DFT results

GGA-PBEsol run on orthorhombic LaCo₅ in #66, -3.6% uniaxial strain along [010] finished: average DOS within approximately ±0.4 eV of the Fermi level = 1.285 states/eV per atom, spin polarization ratio near the Fermi energy = -64.47 %, highest spin magnetic moment among all atomic sites = 1.521 Bohr magnetons [measured: unstrained LaCo5 (P6/mmm): ordered moment 1.76 μB (for Co, 293 K, time-of-flight neutron powder diffraction)]
RPBE run on hexagonal ordered Ta₀.₅Nb₀.₅C in #174, at 5 GPa finished: average DOS within approximately ±0.4 eV of the Fermi level = 0.526 states/eV per atom
DFT-LDA run on NbMo3S8 in P-6m2, +1.5% uniaxial strain along [0001], other dimensions held finished: average DOS within approximately ±0.4 eV of the Fermi level = 0.189 states/eV per atom
LAK run on monoclinic CrMnPGe in #8, -3% uniaxial strain along [100], other dimensions held (remark: doubtful) finished: average DOS within approximately ±0.4 eV of the Fermi level = 0.421 states/eV per atom, highest spin magnetic moment among all atomic sites = 2.533 Bohr magnetons
GGA-PBEsol run on PtNi5Ge2Si4 in Pm, +1.5% biaxial strain in the (010) plane finished: average DOS within approximately ±0.4 eV of the Fermi level = 0.294 states/eV per atom, mean biaxial stress (tension positive) = 2.418 GPa
PW91 run on trigonal ordered Bi₂Se₀.₇₅S₀.₂₅ in #156, +0.8% uniaxial strain along [0001] finished: average DOS within approximately ±0.4 eV of the Fermi level = 0.438 states/eV per atom
LAK run on orthorhombic TiMo₃Se₈ in #44 finished: average DOS within approximately ±0.4 eV of the Fermi level = 0.308 states/eV per atom
GGA-PBEsol run on tetragonal W₂Mo₂GeSi₇ in #99, -2.4% biaxial strain in the (001) plane finished: average DOS within approximately ±0.4 eV of the Fermi level = 0.142 states/eV per atom